First-principles data

According to PET-OMat-S (machine-learned potential), CdGa2Se4 in Aem2 has an energy of formation of -0.60 eV per atom.
In experiments on ScRu (Pm-3m) at ambient pressure, the volume is 16.43 Å³/atom (diffraction). At the TPSS level, B2 ScRu (pressurized to 6 GPa) shows a volume of 15.7 Å³ per atom.
According to LDA, monoclinic ordered PtGe0.25Si0.75 in Pm, No. 6 (biaxially strained by +2.4% in the (100) plane) has a density of states within about 0.2 eV of the Fermi level of 0.285 states/eV per atom.
According to PBE, orthorhombic ScCrB4 in Pbam, No. 55 has a net moment of 0.00 μB per atom.
In experiments on unstrained Fe2As (Cu2Sb type, P4/nmm), the ordered moment is 1.28 μB (for Fe, M(I) site). According to PBE, tetragonal diiron arsenide in P4/nmm, No. 129 (biaxially strained by +0.75% in the (001) plane) has a density of states within about 0.2 eV of the Fermi level of 0.894 states/eV per atom, a spin polarisation near the Fermi level of -70.07 %, a largest spin moment on one atom of 2.549 μB, an energy relative to the unstrained cell of 0.455 meV/atom and a mean in-plane stress, positive in tension of 1.220 GPa.
At the RPBE level, ScSn2NbO6 in Amm2 (remark: doubtful) shows a mean electron mass of 0.43 electron masses.
At the PBEsol level, orthorhombic Sr2ZrHfO6 in Amm2, No. 38 shows a computed band gap of 3.54 eV.
According to PBEsol, tetragonal LiMg14BiO16 in P4/mmm, No. 123 (biaxially strained by -2% in the (001) plane) has an energy relative to the unstrained cell of 8.502 meV/atom and a mean in-plane stress, positive in tension of -6.879 GPa.